Simulation summary

crystal  symmetry  functional  remark  result  experiment
C₁₈H₂₀CoN₄O₆  P-1  HSE06  -  calculated least direct gap 4.21 eV  -
K₃PrPm₂O₆  C2/m  r²SCAN  4f levels left out  calculated least direct gap 4.20 eV  -
CaGa₂SiN₄  I-42m  r²SCAN  -  calculated least direct gap 2.65 eV  -
C₂₄H₂₄O₂S₆  P-1  HSE06  -  calculated least direct gap 0.84 eV; calculated band gap with spin-orbit coupling 0.82 eV  -
Sm₃Ga₅O₁₂  Ia-3d  HSE06  4f levels left out  calculated least direct gap 5.11 eV  -
MgPaI₆  C2/m  HSE06  -  calculated least direct gap 2.94 eV  -
FrRbS2  Imm2  HSE06  -  calculated least direct gap 2.81 eV; calculated band gap with spin-orbit coupling 2.52 eV; calculated least direct gap with spin-orbit coupling 2.75 eV  -
ZrSeS₂  P2₁/m  GW (G0W0 from r²SCAN)  -  calculated least direct gap 1.64 eV; quasiparticle weight at valence top 0.77; quasiparticle weight at conduction bottom 0.77; calculated band gap with spin-orbit coupling 1.55 eV; calculated least direct gap with spin-orbit coupling 1.59 eV  -
C₂₆H₂₆F₆N₈O₆Si  P-1  HSE06  -  calculated least direct gap 3.02 eV; calculated band gap with spin-orbit coupling 2.90 eV  -
Hg₃Te₂Cl₂  I2₁3  GW (G0W0 from r²SCAN)  -  calculated least direct gap 3.17 eV; quasiparticle weight at valence top 0.75; quasiparticle weight at conduction bottom 0.79; calculated band gap with spin-orbit coupling 3.06 eV; calculated least direct gap with spin-orbit coupling 3.06 eV  smallest direct gap = 2.82 eV (295 K, absorption edge), band gap = 2.63 eV (295 K, absorption edge)
CaYMo₂O₆  Pm  HSE06  -  calculated least direct gap 1.47 eV  -
HfZr₃O₈  P-1  HSE06  -  calculated least direct gap 5.35 eV; calculated band gap with spin-orbit coupling 5.29 eV; calculated least direct gap with spin-orbit coupling 5.35 eV  -
NaPbMnCl₆  C2  HSE06  -  calculated least direct gap 1.48 eV; calculated band gap with spin-orbit coupling 1.33 eV  -
Na₂LiCrCl₆  R3  r²SCAN+U  -  calculated least direct gap 2.80 eV  -
RhSi3P2  P1  HSE06  -  calculated least direct gap 1.57 eV; calculated band gap with spin-orbit coupling 0.97 eV  -
C13H18N6O  P-1  HSE06  -  calculated least direct gap 3.91 eV; calculated band gap with spin-orbit coupling 3.90 eV  -
PdHfF₆  Fm-3m  GW (G0W0 from r²SCAN)  -  calculated least direct gap 6.13 eV; quasiparticle weight at valence top 0.76; quasiparticle weight at conduction bottom 0.73  -
KTlGa₂Cl₈  R-3  HSE06  -  calculated least direct gap 6.28 eV; calculated band gap with spin-orbit coupling 5.93 eV; calculated least direct gap with spin-orbit coupling 6.00 eV  -
Ca₂ThNpN₄  P2/m  HSE06  -  calculated least direct gap 1.17 eV  -
LiCu₃ZrS₄  P-43m  HSE06  -  calculated least direct gap 3.24 eV; calculated band gap with spin-orbit coupling 3.02 eV  -
C₂₀H₈F₁₂N₂O₈Ru₂  P-1  r²SCAN+rVV10  -  calculated least direct gap 0.53 eV  -
Sb₂XeF₁₄  P-1  HSE06  -  calculated least direct gap 4.48 eV; calculated band gap with spin-orbit coupling 4.49 eV; calculated least direct gap with spin-orbit coupling 4.51 eV  -
K2HgCdBr6  R3  HSE06  -  calculated least direct gap 1.77 eV; calculated band gap with spin-orbit coupling 1.71 eV; calculated least direct gap with spin-orbit coupling 1.71 eV  -
KTi₂Se₄  P2/m  HSE06  -  calculated least direct gap 0.51 eV  -